mottramite (PbCuVO4(OH)): calculated and measured properties

Volume: calculated: DFT (r2SCAN) 11.94 Å³/atom; r²SCAN+U 11.96 Å³/atom | expt.: 12.01 Å³/atom (diffraction)
Density: calculated: r²SCAN+U 6.21 g/cm³; DFT (r2SCAN) 6.22 g/cm³ | expt.: 5.9 g/cm³ (mottramite)